DFT results

With rVV10, we obtain for BN in P6̄m2, no. 187 an a of 2.516 Å, a c-axis lattice parameter of 6.628 Å, a calculated density of 2.268 g/cm3, an average nearest-neighbor distance of 1.453 Å and a minimum pair distance r_min around B sites of 1.453 Å. Measurements on it find a = 2.504, c = 6.674 Å (α-BN, graphite type). Measurements on BN (cubic (zincblende), F-43m) find a density of 3.5 g/cm³ (X-ray lattice constant). With PBE, we obtain for Pt3CoGe2Si2 in Pm an electronic DOS in a window of about ±0.2 eV centered on the Fermi energy of 0.315 states/eV per atom. Calculations on damiaoite (In₂Pt) with PBE yield a volume of 23 Å3/atom. In the lab, it shows a volume of 21.37 Å³/atom (diffraction). With Stillinger-Weber (force field), we obtain for a sheet of WS2 (+2% uniaxial strain in its plane, at right angles to a shortest lattice vector) (remark: without LO-TO splitting) a highest phonon wavenumber at q = 0 (without LO–TO splitting) of 486 1/cm. Calculations on Ti₃N₂O₃ in Cmc2₁, no. 36 with SCAN yield a calculated energy gap of 2.2 eV. Calculations on rocksalt KF ((001) biaxial strain, ε = +1.6%) with MACE-MPA-0 (machine-learned potential) (remark: without LO-TO splitting) yield a highest phonon wavenumber at q = 0 (without LO–TO splitting) of 177 1/cm. In experiments on unstrained KF (Fm-3m), the highest zone-centre phonon is 185.8 cm⁻¹. Calculations on W₃Hf₂N₅ in R3̄m, no. 166 with MACE-MPA-0 (machine-learned potential) yield an E_form of -0.7 eV/atom. Calculations on ordered Al₁.₅Ga₀.₅O₃ in R3̄, no. 148 with LAK yield a calculated smallest direct gap of 6.098 eV. When Al1.5Ga0.5O3 (alloy, R-3c) is measured, the band gap is 7.88 eV (film, XPS energy-loss onset). Calculations on ZrHfCaBaO₆ in I4̄, no. 82 with PBEsol yield a harmonic mean of the directional hole effective masses of 1.266 m₀. Calculations on a sheet of GeSb2STe3 (-0.8% uniaxial strain along a shortest lattice vector) with r²SCAN (remark: doubtful) yield an E_vac − E_CBM of 4.0 eV. Calculations on Bi₂Pd₃Te₂ in R3̄m, no. 166 with PBEsol yield a bulk modulus of 87 GPa. With LDA, we obtain for Mg2Pd3O8 in P63mc a calculated smallest direct gap of 0.745 eV. With PBEsol, we obtain for Au4InAg in R3 (+2% biaxial strain in the (0001) plane) a volume of 18 Å3/atom. Calculations on SnCdLi₂S₄ in I4̄2m, no. 121 with r²SCAN yield an E_form of -1.0 eV/atom. With LDA, we obtain for BiSbO₄ in P1̄, no. 2 (at 5 GPa) an enthalpy difference with respect to the P4̄m2 structure of -245.4 meV atom⁻¹. Calculations on TiCuPt₂ in P4/mmm, no. 123 (at 16 GPa) with PBEsol yield a volume of 13 Å3/atom. Calculations on PtW₂VS₈ in P3m1, no. 156 (at 1 GPa) with PBE+D3(BJ) yield a volume of 17 Å3/atom. With HSE06@PBE, we obtain for Ga3PAs2 in P3m1 a calculated energy gap of 1.3 eV. Calculations on Ga2AlP3 in Cmc21 (+1.6% biaxial strain in the (100) plane) with PBEsol yield a longest Ga bond length in the first coordination shell of 2.394 Å and a relative change in the (100) interplanar spacing of -0.883 %. Calculations on BiCdO₂Cl in P2₁/m, no. 11 with HSE06@PBE yield a calculated smallest direct gap of 4.165 eV. Calculations on cubic AlLaO₃ ((001) biaxial strain, ε = +0.8%) with PBE yield a volume of 11 Å3/atom. In experiments on unstrained AlLaO3 (Pm-3m), the volume is 11.08 Å³/atom (diffraction). Calculations on CuCoTi₂ in P4/mmm, no. 123 (shear strain of +6.75% between the [100] and [001] directions) with EAM (force field) yield an E_strain of 18.02 meV atom⁻¹ and a shearing stress of 5.910 GPa. With r²SCAN, we obtain for Ag₂Li₃F₅ in Immm, no. 71 ((001) biaxial strain, ε = -0.8%) a CBM effective mass of 0.95 m₀. With PBE+D3(BJ), we obtain for ordered WSe₀.₂₅Te₁.₇₅ in Pm, no. 6 (+3% biaxial strain in (001), no Poisson relaxation) (remark: doubtful) an E_strain of 25.39 meV atom⁻¹.